Compound; Space group; System; Method; Remark; Result; lab value
Mn4HgPb; P-6m2; -; DFT-LDA; not the ground state; "density of electronic states g(E) within roughly 0.2 eV on either side of the Fermi level 0.953 states/eV per atom; spin polarisation near the Fermi level -42.17 %; maximum local spin moment 3.369 μB"; -
rhombohedral Sb; -; -; PBEsol+SOC; doubtful; density of electronic states g(E) within roughly 0.2 eV on either side of the Fermi level 0.083 states/eV per atom; -
Sr₂SnNbO₆; P4/mmm; -; r²SCAN; -; density of electronic states g(E) within roughly 0.2 eV on either side of the Fermi level 0.357 states/eV per atom; -
VC; P-6m2; -1% biaxial strain in the (0001) plane; WC; -; "density of electronic states g(E) within roughly 0.2 eV on either side of the Fermi level 0.761 states/eV per atom; mean Fermi speed 2.762 10⁵ m/s; spin polarisation near the Fermi level -15.27 %; maximum local spin moment 0.566 μB; energy difference ΔE with respect to the unstrained lattice 3.331 meV per atom; half-trace of the in-plane stress tensor (compression negative) -5.685 GPa"; -
Li₂InSn; Fm-3m; on the lattice of Li2InPb; r²SCAN; doubtful; "density of electronic states g(E) within roughly 0.2 eV on either side of the Fermi level 0.281 states/eV per atom; mean Fermi speed 11.55 10⁵ m/s"; -
Sr₂MnMoO₆; Fm-3m; at 4.5 GPa; vdW-DF-cx; doubtful; "density of electronic states g(E) within roughly 0.2 eV on either side of the Fermi level 0.279 states/eV per atom; spin polarisation near the Fermi level -45.19 %; maximum local spin moment 1.923 μB"; Sr2MnMoO6 (P21/c) at ambient pressure: ordered moment = 4.17 μB (for Mn, 1.8 K, neutron powder diffraction)
ZrTaTi₂Si₄; Cmmm; -1.5% biaxial strain in the (001) plane; optB88-vdW; -; density of electronic states g(E) within roughly 0.2 eV on either side of the Fermi level 0.549 states/eV per atom; -
ordered Si₀.₅Sn₀.₅; Amm2; -; r2SCAN+rVV10; -; density of electronic states g(E) within roughly 0.2 eV on either side of the Fermi level 0.356 states/eV per atom; -